DFT results

crystal & space group & case & functional & remark & result & experimental value \\
\hline
Pb3CdS2Se2 & I4/mmm & - & DFT-PBEsol & - & Hill-averaged shear modulus GH 28.98 GPa; modulus of elasticity (Hill average) 74.71 GPa; frequency of the highest optical mode at Γ in the computed cell 154.4 cm^-1; Poisson's ratio from the Hill-averaged bulk and shear moduli 0.289; aggregate compressional wave velocity VP 3.551 km/s; S-wave velocity of the polycrystalline material 1.935 km/s & - \\
wurtzite indium phosphide (11-20) & - & film thickness 4.1 Å & PBE+D4 & - & ionisation energy 5.6 eV & InP (phase not stated): ionisation energy = 5.69 eV (photothreshold) \\
SnGe2N4 & P2_1/m & - & SevenNet-l3i5 (machine-learned potential) & - & B0 146 GPa & - \\
wurtzite CdTe & P63mc & (11-20) surface, 6.9 Å film & DFT-PBEsol & - & ionisation energy 5.5 eV & CdTe (F-43m): ionisation energy = 5.7 eV \\
Pt7Ni & P4/mmm & two solute atoms far from each other & vdW-DF & doubtful: it includes the strain energy of another functional's geometry & pair interaction energy (negative = attractive) -0.226 eV & - \\
gallium antimonide (110) & - & film thickness 8.6 Å & DFT-PBEsol & - & electron affinity χ 4.0 eV & electron affinity = 4.06 eV (single crystal, (110) face, photoelectric threshold minus gap) \\
Sn2Sr3O7 & Cmcm & Sb at the Sn position, 1/4 substitution & DFT-PBEsol & doubtful: two programs disagree under PBEsol & ΔE_sub 1.2 eV & - \\
gold (111) & - & film thickness 11.8 Å & WC & - & E_surf 1.0 J m⁻² & Au (Fm-3m): mean surface energy = 1.35 J/m² (solid-vapor interface) \\
InPbLi2 & P4/mmm & neutral B interstitial defect, 32-atom supercell, elemental reference states & PET-OMAD-S (machine-learned potential) & - & E_f 2.6 eV & - \\
MgS & P3m1 & neutral Mg vacancy (site 3 of 8), 64-atom cell & optB86b-vdW & - & net spin magnetisation per cell 2 μB; max. atomic spin moment ms 0.349 μB & - \\
CuAl3 & P4/mmm & neutral Al-on-Cu antisite, 32-atom cell, Cu-rich & optB86b-vdW & doubtful: it includes the strain energy of another functional's geometry & E_f 0.7 eV & - \\
AlVLi2O4 (100) & Pmmn & film thickness 8.1 Å & DFT-PBEsol & - & mean nearest-neighbour distance 1.853 angstrom; film thickness measured between the outermost atomic centers 6.327 angstrom; smallest interatomic separation 1.764 angstrom & - \\
ordered Cs0.5K0.5Br (11-20) & P-3m1 & film thickness 7.1 Å & PET-OMat-S (machine-learned potential) & - & E_surf 0.2 J m⁻² & - \\
In4CdMgO8 & F-43m & - & SevenNet-0+D3(BJ) (machine-learned potential) & - & ΔEf -1.8 eV per atom & - \\
B2 FeCo (110) & - & film thickness 12.1 Å & LDA (VWN) & - & magnetic moment 2.2 Bohr magnetons per atom & - \\
rock-salt HfN & Fm-3m & (001) surface, 11.2 Å film & DFT-PBE & - & work function Φ 2.1 eV & HfN (Fm-3m): work function = 3.7 eV \\
SnGe3Si8 & P3m1 & - & DFT-PBEsol & - & cell length a 3.930 angstrom; lattice parameter c 19.54 angstrom & - \\
NiCdSe2 & R3m & - & DFT-r2SCAN & - & average DOS within approximately ±0.2 eV of the Fermi level 0.450 states/eV per atom; ⟨vF⟩ 3.545 10⁵ m/s; spin polarization around the Fermi energy -32.45 %; max. atomic spin moment ms 1.159 μB & - \\
2H-WSe2 & P63/mmc & neutral W vacancy, 24-atom cell, Se-rich & AM05 & doubtful: it includes the strain energy of another functional's geometry & E_f 3.2 eV & - \\
TeSe5 & C2 & - & PBE+D3(BJ) & - & ΔEf 0.0 eV per atom & - \\
Ga2InPSb2 & P3m1 & Ge at the Sb position (next to 3 Ga and 1 In), 1/8 substitution & DFT-PBE & - & cell length a 4.260 angstrom; lattice parameter c 10.75 angstrom; ⟨d⟩ from the doped site to its 4 NNs 2.507 angstrom; ΔV/V (per-atom volumes) -2.734 % & - \\
lutetium (0001) & P6_3/mmc & film thickness 16.1 Å & DFT-PBE & - & average DOS within approximately ±0.2 eV of the Fermi level 2.150 states/eV per atom & - \\
beta-gallium(II) sulfide & - & two-dimensional crystal, 3 monolayers & HSE06@PBE & - & ionisation energy 6.3 eV & GaS (P63/mmc): ionisation energy = 6.5 eV (ultraviolet photoemission in ultrahigh vacuum) \\
Zr3Si3N8 & R3 & S at the N position (next to 3 Si), 1/16 substitution & DFT-PBE & - & computed width of the largest electronic gap close to EF 2.123 eV; computed electronic gap between occupied and empty levels 0.000 eV & - \\